Simulation summary

| formula | symmetry | system | lab value | functional | result |
|---|---|---|---|---|---|
| SnCdK2 | Cmcm, #63 | neutral Cu interstitial, 32-atom cell, from the pure elements | - | GGA-PBEsol | energy of formation 1.23 eV |
| Zn2Ni3B | C2/m, #12 | Ga substituting for B, 1 in 6 | - | HSE06 | average DOS within approximately ±0.4 eV of the Fermi level 0.291 states/eV per atom |
| ZrS | I41md | - | - | r²SCAN | calculated gap between the highest occupied and lowest unoccupied levels 0.165 eV |
| In3Te2 | R-3m, #166 | (11-20) surface plane, 6.5 Å film | - | HSE06 | calculated energy band gap 0.00 eV |
| PbCd2STe2 | P3m1 | neutral Cd vacancy (next to 4 Te), 24-atom cell, from the pure elements | - | r²SCAN | energy of formation 2.67 eV |
| SrVAlS4 | P4/nbm | - | - | PET-OMat-S (machine-learned potential) | Voigt–Reuss–Hill shear modulus 13.14 GPa; Hill Young's modulus EH 34.72 GPa; elastic constant C11 49.46 GPa; elastic constant C12 20.15 GPa; elastic constant C13 17.84 GPa; elastic constant C33 87.86 GPa |
| AgInS2 | C2/m | - | AgInS2 (R-3m): volume 19.76 Å³/atom (diffraction) | HSE06 | volume per atom 24.2 A^3/atom |
| Ni2Nb3 | I4/mmm, #139 | (110) surface plane, 9.0 Å film | - | r²SCAN | γ_surf 2.18 J/m2 |